First-principles data

When Zr5Al2C3 (space group R-3m) is calculated with SevenNet-l3i5 (machine-learned potential), the stiffness matrix element C44 is 75.05 GPa. We ran RPBE on CoHf2 (space group Fm-3m) and found that its stiffness matrix element C44 is 10.82 GPa and its Poisson's ratio (Voigt–Reuss–Hill average) is 0.398. We ran PET-OMat-S (machine-learned potential) on ordered GaP0.8As0.2 (space group R3m) and found that its stiffness matrix element C44 is 42.43 GPa, its Poisson's ratio (Voigt–Reuss–Hill average) is 0.231, its estimated Vickers hardness (empirical correlation) is 7.149 GPa, its vL (polycrystal) is 5.647 km/s, its transverse elastic wave velocity in the polycrystal is 3.341 km/s and its ΘD (elastic) is 396.7 K. When HgZrO2Se (space group P4/mmm) is calculated with MACE-MPA-0 (machine-learned potential), the stiffness matrix element C44 is 21.78 GPa. When Hf2NbO6 (space group P-3m1) is calculated with MACE-MPA-0 (machine-learned potential), the stiffness matrix element C44 is 166.7 GPa, the Poisson's ratio (Voigt–Reuss–Hill average) is 0.334, the vL (polycrystal) is 6.602 km/s, the transverse elastic wave velocity in the polycrystal is 3.293 km/s and the ΘD (elastic) is 497.6 K. We ran GFN1-xTB (tight binding) on ordered Sn0.1Si0.9 (space group R3m) and found that its stiffness matrix element C44 is 33.59 GPa, its Poisson's ratio (Voigt–Reuss–Hill average) is 0.287, its estimated Vickers hardness (empirical correlation) is 5.873 GPa, its vL (polycrystal) is 6.947 km/s, its transverse elastic wave velocity in the polycrystal is 3.794 km/s and its ΘD (elastic) is 444.1 K. When layered LiCoO2 (space group R-3m) is calculated with MACE-MPA-0 (machine-learned potential), the stiffness matrix element C44 is 37.25 GPa, the Poisson's ratio (Voigt–Reuss–Hill average) is 0.313, the vL (polycrystal) is 6.914 km/s, the transverse elastic wave velocity in the polycrystal is 3.606 km/s and the ΘD (elastic) is 588.5 K. In the lab, it shows a Poisson's ratio of 0.24 (pulse-echo ultrasound), a longitudinal speed of sound of 6.96 km/s (roughly, at 95% of full density, by pulse-echo ultrasound, on a textured polycrystal) and a transverse speed of sound of 4.09 km/s (roughly, at 95% of full density, by pulse-echo ultrasound, on a textured polycrystal). We ran PET-OMAD-S (machine-learned potential) on Zn2PbGeO6 (space group R3) and found that its stiffness matrix element C44 is 59.19 GPa. We ran DFT (PBEsol) on indium mononitride and found that its stiffness matrix element C44 is 47.66 GPa, its Poisson's ratio (Voigt–Reuss–Hill average) is 0.324, its estimated Vickers hardness (empirical correlation) is 8.142 GPa, its vL (polycrystal) is 5.475 km/s, its transverse elastic wave velocity in the polycrystal is 2.795 km/s and its ΘD (elastic) is 374.0 K. When it is measured, the nanoindentation hardness is 8.8 GPa (295 K, nanoindentation on the basal faces) and the Debye temperature is 660 K (calorimetric, fit over narrow temperature range, heat capacity Debye fit). When InN (P63mc) is measured, the C44 is 55 GPa (film, grazing-incidence inelastic x-ray scattering). We ran PET-MAD-S 1.6 (machine-learned potential) on In2BNAs2 (space group P3m1) and found that its stiffness matrix element C44 is 24.45 GPa. We ran MACE-MPA-0 (machine-learned potential) on Hf2WC3 (space group I4/mmm) and found that its stiffness matrix element C44 is 176.9 GPa. We ran PET-OMat-S (machine-learned potential) on FePO3 (space group R3m) and found that its stiffness matrix element C44 is 7.95 GPa, its Poisson's ratio (Voigt–Reuss–Hill average) is 0.394, its vL (polycrystal) is 5.700 km/s, its transverse elastic wave velocity in the polycrystal is 2.383 km/s and its ΘD (elastic) is 336.5 K.